First-principles data

* LiW2N4H3 (P3m1): HSE06 computed bandgap 1.45 eV
* K3NaBe2F8 (P-3m1, no. 164): r2SCAN, of the electrons alone, at long wavelengths real part of the refractive index 1.375, Δn 0.007
* LiTlCdO3 (C2/m, no. 12): r2SCAN density ρ 8.29 g/cm^3, ΔE vs. competing phases 30 meV atom⁻¹, cohesive energy 3.44 eV/atom
* CsLiBeCl4 (I-4, no. 82): r2SCAN+rVV10 density ρ 2.42 g/cm^3, ΔE vs. competing phases 52 meV atom⁻¹, cohesive energy 3.67 eV/atom
* PbGe5Te6 (P3m1): r2SCAN+rVV10 mean atomic volume 29.4 Å³ per atom
* CsAu4 (Fmmm, no. 69): r2SCAN formation enthalpy -0.20 eV/atom
* KTh2Se6 (Immm): PBEsol, fully quasi-harmonic fully quasi-harmonic average linear thermal expansivity at 300 K using the PBEsol functional 19.1 10⁻⁶/K
* Ba2PdO4 (I4/mmm, no. 139): r2SCAN, for the best-conducting or the mean polarisation (remark: above a zero of ε1 at 1.24 eV that is too damped to count) lowest plasmon energy (best-conducting or mean polarization) 2.30 eV
* RbTaAs2 (I-42d, no. 122): r2SCAN formation enthalpy -0.34 eV/atom
* Li2BiSbO6 (R3, no. 146): r2SCAN Fröhlich electron–LO-phonon coupling constant α for the conduction band 1.80, large-polaron binding energy E_p (electrons) 121.6 meV, Fröhlich coupling constant for holes 7.03, mode-averaged longitudinal polar-optical phonon energy 66 meV, high-frequency relative permittivity used in polaron modelling 3.91, static dielectric constant used in the polaron calculation 11.8
* brucite Mg(OH)2: r2SCAN+rVV10 m_e* 0.46 m_0
* Tl4Te3 (I-43d): r2SCAN+rVV10 mean atomic volume 31.9 Å³ per atom
* Na8PdBi7Sb2 (P4/mmm, no. 123): r2SCAN+rVV10 ΔE vs. competing phases 40 meV atom⁻¹, DOS at the Fermi level 0.35 per eV per atom
* layered LiCoO2: r2SCAN+U, from the elastic constants v_L (polycrystal) 7.72 km/s, transverse elastic wave velocity v_t of the polycrystalline material 4.54 km/s, elastic Debye temperature 735 K; vs measured: longitudinal speed of sound 6.96 km/s (roughly, at 95% of full density, by pulse-echo ultrasound, on a textured polycrystal), transverse speed of sound 4.088 km/s (polycrystal, 95% dense, ultrasonic pulse-echo)
* Na2GeSe3 (P21/c, no. 14): r2SCAN+rVV10 total magnetic moment per atom 0.00 μ_B/atom
* LiSn3 (Pm-3m, no. 221): PBEsol ω_log 8.0 meV, intrinsic London penetration depth 32 nm, superconducting coherence length in the clean limit 127 nm, spread of SC gap Δ(k) over the FS 31 %, electron–phonon coupling constant times mean square phonon energy 113 meV², superconducting thermodynamic critical field B_c at T = 0 K 59 mT
* La4PtZn (Pmn21, no. 31): r2SCAN line resistivity at 8 nm linewidth and 300 K (square cross-section, r2SCAN) 189.5 micro-ohm cm
* NaBaAs (P-62m, no. 189): r2SCAN+rVV10 mean atomic volume 29.8 Å³ per atom
* InSnO3 (P-31m): r2SCAN formation enthalpy -1.69 eV/atom
* TiOBr2 (Imm2, no. 44): HSE06 computed E_g (direct) 2.76 eV
* potarite (PdHg): r2SCAN+rVV10 mean atomic volume 17.2 Å³ per atom; vs measured: volume 16.95 Å³/atom (diffraction)
* K3BP2 (C2/c, no. 15): r2SCAN mean atomic volume 29.0 Å³ per atom; vs measured: volume 29.20 Å³/atom (diffraction)
* elpasolite Cs2NaScF6: r2SCAN, of the electrons alone, at long wavelengths real part of the refractive index 1.512, Δn 0.000
* CdIr2Te4 (Fd-3m, no. 227): r2SCAN+rVV10 ε_s 15.4
* CoSc7Cl12 (R-3, no. 148): r2SCAN isotropic average of the lattice thermal conductivity tensor at 300 K without isotopic disorder (phonon Boltzmann equation, r2SCAN meta-GGA) 1.68 W/m-K, proportion of heat-carrying phonon scattering due to four-phonon interactions in an r2SCAN BTE calculation at 300 K 6 %
* TaAl (P4/mmm, no. 123): r2SCAN formation enthalpy -0.28 eV/atom; vs measured: TaAl (phase not stated): formation enthalpy -19.2 kcal/mol (298 K)
* KIF6 (R-3): an optimally tuned hybrid (PBE-based, with a spin-orbit correction) excess of the minimum direct energy gap over E_g as predicted by the optimally tuned hybrid 0.03 eV
* TlC2O2 (C2/m, no. 12): r2SCAN+rVV10 ε_s 10.2
* Ru2Os4B7H (P63/mmc): PBEsol formation enthalpy -0.26 eV/atom
* K2TeSe2 (Cmc21, no. 36): r2SCAN+rVV10 total magnetic moment per atom 0.00 μ_B/atom
* PbHg2I3Cl3 (R3, no. 146): r2SCAN+rVV10 potential well depth ΔE of the polar state 36.6 meV atom⁻¹, barrier height ΔE for switching the polarization from +P to −P 36.6 meV atom⁻¹
* RbNbO3 (Pm-3m): r2SCAN with spin-orbit coupling α_R (CBM, r2SCAN) 0.00 eV Å, r2SCAN VBM valley splitting 0.000 meV